Q: What does vdW-DF-cx give for Mo2HfCN2 (P3m1)?
A: The calculated band gap is 0.00 eV.

Q: What does revPBE give for YSeH (P-6m2)?
A: The calculated band gap is 1.61 eV.

Q: What does PBEsol give for Al2GaInP4 (Cm) (biaxially strained by -3% in the (001) plane)?
A: The calculated band gap is 1.00 eV.

Task: estimate the RPBE result for AlB5N4P2 (P3m1) (at 1.5 GPa).
Answer: calculated band gap 0.00 eV

Task: estimate the r2SCAN result for NiPtSi2 (P4mm) (+3% [100] uniaxial strain).
Answer: calculated band gap 0.00 eV

Q: What does PBE give for Ti2LaNaO6 (P4/mmm)?
A: The calculated band gap is 2.05 eV.

Q: What does PBEsol give for InGa4P2As3 (R3m) (on the lattice of InGa4P2Sb3)?
A: The calculated band gap is 0.00 eV.

Q: What does PBE+D3(BJ) give for Zr4SSe7 (Pm) (remark: doubtful: the gap is so narrow that the bands may be crossed or inverted)?
A: The calculated band gap is 0.07 eV.

Task: estimate the GFN1-xTB (tight binding) result for wurtzite CuI (+2% [0001] uniaxial strain).
Answer: calculated band gap 2.65 eV
Experimentally, unstrained CuI (F-43m) has a band gap of 3.0 eV (approximate).

Q: What does PBEsol give for GaSc3YN5 (R3m) (lattice fixed to that of YSc3InN5)?
A: The calculated band gap is 0.33 eV.

Q: What does GW (G0W0@LDA) give for B3 AlP?
A: The calculated band gap is 2.43 eV.
In the lab, AlP (F-43m) shows a band gap of 2.45 eV (300 K, indirect).

Q: What does PBE give for Cd2SeTe (P-4m2)?
A: The calculated band gap is 0.42 eV.

Task: estimate the r2SCAN result for hexagonal FeTe (P6_3/mmc) (-0.5% [0001] uniaxial strain).
Answer: calculated band gap 0.00 eV

Q: What does PBE0 give for HfO2 (P42/nmc)?
A: The calculated band gap is 7.13 eV.
Experiment gives HfO2 (phase not stated) a band gap of 5.8 eV (approximate).

Q: What does HSE06@PBE give for SiO2 (R32)?
A: The calculated band gap is 7.38 eV.
Experimentally, SiO2 (amorphous, fused silica) has a band gap of 8.9 eV.

Q: What does PBE+U give for a sheet of WMoTe4?
A: The calculated band gap is 0.98 eV.

Task: estimate the GW (G0W0@PBE) result for clausthalite (PbSe).
Answer: calculated band gap 0.78 eV
Measurements on PbSe (Fm-3m) find a band gap of 0.26 eV (295 K, optical absorption edge).

Task: estimate the r2SCAN result for Bi3ZnMn2Sr2 (I4mm).
Answer: calculated band gap 0.00 eV

Q: What does AM05 give for WSnNa6O8 (P2)?
A: The calculated band gap is 2.56 eV.

Task: estimate the PBEsol result for GaInCu2O4 (P-3m1) (+2.4% [1-100] uniaxial strain).
Answer: calculated band gap 0.44 eV

Q: What does HSE06 give for PbZnS2 (P-6m2)?
A: The calculated band gap is 0.77 eV.

Q: What does LDA give for Ge5Si (Imm2) (biaxially strained by +1.5% in the (001) plane)?
A: The calculated band gap is 0.23 eV.

Task: estimate the HSE06 result for HfMoN2 (P4/mmm).
Answer: calculated band gap 0.00 eV

Task: estimate the PBE result for In3Ag5Cu2 (Pm) (biaxially strained by -1.5% in the (001) plane).
Answer: calculated band gap 0.00 eV

Q: What does GW (G0W0@PBE) give for CuLi2NaO2 (I4mm)?
A: The calculated band gap is 4.16 eV.

Q: What does PBEsol give for PtPdSi2 (Pmn21) (+2.4% biaxial strain in the (100) plane, other dimensions held)?
A: The calculated band gap is 0.00 eV.

Task: estimate the HSE06@PBE result for matlockite-type BaFI (P4/nmm).
Answer: calculated band gap 4.81 eV

Task: estimate the PBE0@PBE result for SrKCO3F (P-6m2) (biaxially strained by +2% in the (11-20) plane).
Answer: calculated band gap 6.50 eV
Experimentally, unstrained SrKCO3F (P-6m2) has an optical gap of 6.36 eV (single crystal, UV transmission cut-off wavelength).

Task: estimate the PBE result for CaF2 (Fm-3m) (+1.2% biaxial strain in the (001) plane).
Answer: calculated band gap 7.24 eV
As measured, unstrained CaF2 (Fm-3m) has a band gap of 12.0 eV (298 K).

Task: estimate the rev-vdW-DF2 result for NbSi6C5Ge2 (R3m).
Answer: calculated band gap 0.00 eV

Task: estimate the LDA result for Cu2SbI (P3m1) (lattice fixed to that of Cu2SbBr).
Answer: calculated band gap 0.00 eV

Task: estimate the PBE0@PBE result for a two-dimensional structure of GeP (biaxially strained in plane by +0.5%).
Answer: calculated band gap 2.96 eV